DFT results

According to PBEsol, Pd₃Ni₅ (Pm) (-1.2% (001) biaxial strain) has a theoretical band gap of 0.0 eV.
According to PBE0, Tl₃BiF₆ (Fm3̄m) (at p = 0.5 GPa) has a theoretical band gap of 3.4 eV.
At the rev-vdW-DF2 level, Sc2InAl2N5 (R3m) (R3m order with 12% unlike pairs) shows a theoretical band gap of 1.3 eV.
According to GW (G0W0 from PBE), alpha-LiGaO₂ (R3̄m) (+2.4% [112̄0] uniaxial strain) has a theoretical band gap of 5.9 eV. Experiment gives unstrained LiGaO2 (Pna21) a band gap of 5.6 eV (powder, optical band gap).
At the HSE06@PBE level, InGa₂AlAs₄ (Cm) (with the lattice vectors of InGa₂AlP₄) shows a theoretical band gap of 1.8 eV.
At the HSE06@PBE level, HfGeSi₄N₈ (Pm) (+0.75% [010] uniaxial strain) shows a theoretical band gap of 4.2 eV.
According to PBEsol, GeSiN2O (P21) (-1.5% biaxial strain in the (010) plane) has a theoretical band gap of 3.9 eV.
At the LDA level, Au₃Ag₃Sb₂ (P6̄m2) shows a theoretical band gap of 0.0 eV.